First-principles data

Within SCAN, Ti₂Mg (No. 139) is found to have a volume of 18.6 Å³ per atom.
perovskite KTaO₃ (optimized from Pm-3m input geometry) was studied in BEEF-vdW, where its volume equals 13.2 Å³ per atom. In experiments on KTaO3 (Pm-3m), the volume is 12.69 Å³/atom (298 K, diffraction).
Within r2SCAN+SOC, TiPt₆Pd (No. 123) (at 5 gigapascals) is found to have a volume of 14.8 Å³ per atom.
Cu₂HgSiS₄ (No. 7) was studied in r2SCAN+rVV10, where its volume equals 19.0 Å³ per atom.
Within HSE06, Hf5Ta3V4 (I4mm) is found to have a volume of 18.4 Å³ per atom.
V₂MoCr (No. 225) was studied in BLYP, where its volume equals 13.9 Å³ per atom.
Within PBEsol, ZrPtGa₂ (No. 63) is found to have a volume of 16.5 Å³ per atom.
GaAl₂N₃ (No. 164) (at 12 gigapascals) was studied in PET-OMat-S (machine-learned potential), where its volume equals 8.5 Å³ per atom.
Within PET-OMat-S (machine-learned potential), Ni₃S (No. 63) (+4.5% (001) biaxial strain) is found to have a volume of 11.9 Å³ per atom.
Within r2SCAN+SOC, α′-Ag₃In (No. 221) is found to have a volume of 18.4 Å³ per atom. In the lab, Ag3In (Pm-3m) shows a volume of 17.79 Å³/atom (diffraction).
Na₂Ga₂OSe₃ (No. 5) was studied in HISS, where its volume equals 22.2 Å³ per atom.
Within PBEsol, In₃PAsSb (No. 8) is found to have a volume of 29.2 Å³ per atom.
Within TM, CrMo₃Ru₂ (No. 166) (+1.2% (112̄0) biaxial strain) is found to have a volume of 14.8 Å³ per atom.
Ti₃Mo₂Pt (No. 123) (at 4 gigapascals) was studied in PET-OMat-S (machine-learned potential), where its volume equals 15.4 Å³ per atom.
Within PBEsol, Mg₄GaNbO₈ (No. 216) is found to have a volume of 10.7 Å³ per atom.
ordered In₀.₇₅Ga₀.₂₅P (No. 25) was studied in WC, where its volume equals 24.5 Å³ per atom.